Simulation summary

| compound | space group | system | theory | result | expt. |
|---|---|---|---|---|---|
| orthorhombic InGa2P3 | Cmc2_1 | +1.2% (100) biaxial strain | DSH | calculated smallest direct gap 2.095 eV | - |
| KTlO2 | P-3m1 | - | DFT-r2SCAN | mean electron mass 0.32 m_e | - |
| W3MoS2Se6 | Pmm2 | - | DFT (LDA) | energy of formation -0.7 eV/atom | - |
| tetragonal Ti3Mn2Pd | P4/mmm | keeping the Hf3Mn2Pd lattice | r2SCAN-L | density of states within about 0.2 eV of the Fermi level 0.455 states/eV per atom | - |
| SrLaNS | R3m | on the lattice of CaLaNS | DFT-PBEsol | calculated band gap 1.3 eV | - |
| MgBiSbF8 | Cm | - | HSE06+D3(BJ) | lowest optical phonon at the zone centre (negative if imaginary) 92.57 cm⁻¹ | - |
| trigonal GaB2P3 | P3m1 | biaxially strained by +1.6% in the (0001) plane, cell otherwise fixed | r2SCANh | calculated smallest direct gap 1.980 eV; energy relative to the unstrained cell 6.863 meV/atom; mean in-plane stress, positive in tension 4.807 GPa | - |
| orthorhombic PtZn2Cu | Cmmm | - | HISS | volume 14 Å³/atom | - |
| monoclinic WTaAl6 | C2/m | - | DFT (LDA) | density of states within about 0.2 eV of the Fermi level 0.412 states/eV per atom | - |
| tetragonal Li4HfS4 | I-42m | - | SevenNet-l3i5 (machine-learned potential) | elastic constant C44 11.93 GPa; Poisson's ratio (Hill average) 0.274; longitudinal speed of sound in a polycrystal 3.902 km/s; transverse speed of sound in a polycrystal 2.176 km/s; elastic Debye temperature 255.5 K | - |
| rhombohedral Nb2AuC | R-3m | +1% (10-10) biaxial strain | DFT (LDA) | volume 15 Å³/atom | - |
| tetragonal Y2ScInO | P4/mmm | - | DFT (LDA) | volume 19 Å³/atom | - |
| Mo2RuRh3Si2 | I4mm | - | DFT-HSE06 | density of states within about 0.2 eV of the Fermi level 0.313 states/eV per atom | - |
| In3Li | Pm-3m | - | DFT-PBEsol | energy of formation -0.2 eV/atom | - |
| rhombohedral ordered In0.4Al0.6P0.4Sb0.6 | R3m | - | r2SCAN+SOC | volume 28 Å³/atom | - |
| orthorhombic ordered SrSe0.25Te0.5S0.25 | Cmmm | - | DFT-PBEsol | bulk modulus 41 GPa | - |
| Ga2B3As3Sb2 | Imm2 | - | DFT-PBEsol | density of states within about 0.2 eV of the Fermi level 0.083 states/eV per atom; shear modulus (Hill average) 58.34 GPa; Young's modulus (Hill average) 144.4 GPa; Poisson's ratio (Hill average) 0.238; Vickers hardness (empirical estimate) 8.809 GPa; longitudinal speed of sound in a polycrystal 5.458 km/s | - |
| MoNi3 | P63/mmc | - | AM05 | volume 11 Å³/atom | MoNi3 (Pmmn): volume = 11.90 Å³/atom (diffraction) |
| tetragonal In2SnTe | I-42d | - | SevenNet-0 (machine-learned potential) | energy of formation -0.2 eV/atom | - |
| monoclinic GeNbSi2C3Sn | Cm | - | DFT-r2SCAN | lowest optical phonon at the zone centre (negative if imaginary) 125.3 cm⁻¹ | - |
| rhombohedral SrSn2N2 | R-3m | - | r2SCANh | calculated smallest direct gap 1.712 eV | - |
| TiTaMnRu | Cmm2 | - | DFT-r2SCAN | density of states within about 0.4 eV of the Fermi level 0.247 states/eV per atom; highest zone-centre vibration of the computed cell 336.8 cm⁻¹ | - |
| triclinic Ca2Sn3Zn | P1 | - | DFT-PBEsol | lattice constant a 4.628 Å; lattice constant b 6.188 Å; lattice constant c 6.244 Å; density 5.489 g/cm³; mean distance to the nearest neighbour 2.901 Å; mean distance from Zn to its 4 nearest neighbours 2.749 Å | - |
| cubic Ca2AlTaO6 | Fm-3m | - | AM05 | volume 11 Å³/atom | - |